First-principles data

| compound | symmetry | system | method | result | experiment |
|---|---|---|---|---|---|
| FeSnAs2O8 | C2/m | - | PBE+U | cell parameter a 8.358 angstrom; b 5.598 angstrom; lattice parameter c 6.831 angstrom; β (conventional cell) 92.30 deg | - |
| SnCdTe2 | R-3m | - | DFT-PBEsol | cell parameter a 4.365 angstrom; lattice parameter c 21.03 angstrom; ρ 6.981 g/cm³; average nearest-neighbor distance 3.046 angstrom; min. Sn–1NN distance 3.120 angstrom; maximum first-shell Sn–neighbour separation r_max 3.120 angstrom | - |
| Al2O3 | C2/c | - | DFT-PBEsol | cell parameter a 8.759 angstrom; b 5.744 angstrom; lattice parameter c 5.101 angstrom; ρ 2.894 g/cm³; average nearest-neighbor distance 1.791 angstrom; β (conventional cell) 114.2 deg | Al2O3 (R-3c): density 3.9 g/cm³ (Dupont fibre) |
| Ni3Cu3Sn2 | Pm | - | DFT-PBE | cell parameter a 5.363 angstrom; b 4.318 angstrom; lattice parameter c 5.410 angstrom; ρ 9.146 g/cm³; average nearest-neighbor distance 2.579 angstrom; β (conventional cell) 118.9 deg | - |
| ordered Mg0.5Zn0.5F2 | P-42_1m | +1% biaxial strain in the (001) plane | DFT-PBE | cell parameter a 4.794 angstrom; lattice parameter c 6.221 angstrom; ρ 3.849 g/cm³; average nearest-neighbor distance 2.030 angstrom; min. Mg–1NN distance 2.022 angstrom; maximum first-shell Mg–neighbour separation r_max 2.046 angstrom | - |
| BaCuTeF | P4/nmm | - | DFT (LDA) | cell parameter a 4.321 angstrom; lattice parameter c 9.105 angstrom; ρ 6.788 g/cm³; average nearest-neighbor distance 2.606 angstrom | a = 4.43, c = 9.371 Å (cell quoted from ICSD entry 245624) |
| SbVSe2Te2 | P2/m | - | DFT-PBEsol | cell parameter a 6.020 angstrom; b 3.644 angstrom; lattice parameter c 7.012 angstrom; ρ 6.325 g/cm³; average nearest-neighbor distance 2.594 angstrom; β (conventional cell) 90.83 deg | - |
| HfTa4NbC6 | P3m1 | -2.4% uniaxial strain along [11-20] | DFT-PBEsol | cell parameter a 3.153 angstrom; lattice parameter c 15.59 angstrom; ρ 13.40 g/cm³; average nearest-neighbor distance 2.210 angstrom; min. Hf–1NN distance 2.253 angstrom; maximum first-shell Hf–neighbour separation r_max 2.286 angstrom | - |
| 1T-TaS2 | - | - | PBE+D3(BJ) | cell parameter a 3.327 angstrom; lattice parameter c 5.782 angstrom; ρ 7.341 g/cm³; average nearest-neighbor distance 2.466 angstrom | a = 3.365 Å (1T), density 7.1 g/cm³ (1s, pycnometry) |
| ZrMnNi | Amm2 | - | DFT-PBE | cell parameter a 7.996 angstrom; b 4.922 angstrom; lattice parameter c 8.723 angstrom | - |
| BeMn2Co5C2 | P4/mbm | - | DFT-PBE | cell parameter a 8.360 angstrom; lattice parameter c 2.707 angstrom | - |
| Sr2NbZrO6 | P4/mmm | at 10 GPa | DFT-PBEsol | cell parameter a 3.997 angstrom; lattice parameter c 8.011 angstrom; ρ 5.908 g/cm³; average nearest-neighbor distance 2.154 angstrom; min. O–1NN distance 1.965 angstrom; maximum first-shell O–neighbour separation r_max 2.040 angstrom | - |
| Co2Ni2Cu | R3m | +1.5% biaxial strain in the (0001) plane | DFT (LDA) | cell parameter a 2.461 angstrom; lattice parameter c 29.71 angstrom; ρ 9.553 g/cm³; average nearest-neighbor distance 2.417 angstrom; min. Cu–1NN distance 2.461 angstrom; maximum first-shell Cu–neighbour separation r_max 2.478 angstrom | - |
| rock-salt TiN | - | - | DFT-PBEsol | cell parameter a 4.206 angstrom; ρ 5.523 g/cm³; average nearest-neighbor distance 2.103 angstrom; min. Ti–1NN distance 2.103 angstrom; maximum first-shell Ti–neighbour separation r_max 2.103 angstrom | a = 4.25 Å (B1), density 5.43 g/cm³ (theoretical (fully dense) value) |
| AlSb | P4/mmm | - | DFT-PBE | cell parameter a 3.457 angstrom; lattice parameter c 3.784 angstrom; ρ 5.462 g/cm³; average nearest-neighbor distance 3.091 angstrom | AlSb (F-43m): density 4.26 g/cm³ (300 K) |
| Nd2Co2Pt6As | Amm2 | - | DFT-PBE | cell parameter a 4.278 angstrom; b 17.96 angstrom; lattice parameter c 5.223 angstrom | - |
| rock-salt AgF | Fm-3m | - | DFT-PBEsol | cell parameter a 4.880 angstrom; ρ 7.249 g/cm³; average nearest-neighbor distance 2.440 angstrom | a = 4.93 Å (NaCl type), density 7.076 g/cm³ (293 K) |
| NbW3S7Se | P3m1 | -1% uniaxial strain along [1-100] | PBE+D3(BJ) | cell parameter a 3.181 angstrom; lattice parameter c 24.25 angstrom; ρ 7.360 g/cm³; average nearest-neighbor distance 2.424 angstrom; min. S–1NN distance 2.400 angstrom; maximum first-shell S–neighbour separation r_max 2.444 angstrom | - |
| Nb2Mo4Co7 | R3m | - | DFT-PBEsol | cell parameter a 4.730 angstrom; lattice parameter c 25.31 angstrom; ρ 9.979 g/cm³; average nearest-neighbor distance 2.457 angstrom | - |
| GeC | P3m1 | -1.5% biaxial strain in the (0001) plane | DFT-r2SCAN | cell parameter a 3.177 angstrom; lattice parameter c 26.51 angstrom; ρ 6.064 g/cm³; average nearest-neighbor distance 1.954 angstrom; min. Ge–1NN distance 1.954 angstrom; maximum first-shell Ge–neighbour separation r_max 1.983 angstrom | - |
| PtAu | R-3m | -1.6% biaxial strain in the (0001) plane | DFT-PBEsol | cell parameter a 2.772 angstrom; lattice parameter c 14.34 angstrom; ρ 20.47 g/cm³; average nearest-neighbor distance 2.772 angstrom; min. Au–1NN distance 2.772 angstrom; maximum first-shell Au–neighbour separation r_max 2.876 angstrom | - |
| Ti3V2N5 | Immm | -1% uniaxial strain along [100] | DFT-r2SCAN | cell parameter a 2.928 angstrom; b 4.195 angstrom; lattice parameter c 14.88 angstrom; ρ 5.735 g/cm³; average nearest-neighbor distance 2.077 angstrom; min. V–1NN distance 2.076 angstrom | - |
| ScCu2InO4 | C2/m | - | DFT-r2SCAN | cell parameter a 11.66 angstrom; b 3.266 angstrom; lattice parameter c 5.678 angstrom; ρ 5.463 g/cm³; average nearest-neighbor distance 1.912 angstrom; β (conventional cell) 99.49 deg | - |
| Mn2PtNi5 | Cmmm | - | DFT-PBEsol | cell parameter a 7.163 angstrom; b 7.192 angstrom; lattice parameter c 3.559 angstrom; ρ 10.84 g/cm³; average nearest-neighbor distance 2.488 angstrom; min. Ni–1NN distance 2.459 angstrom | - |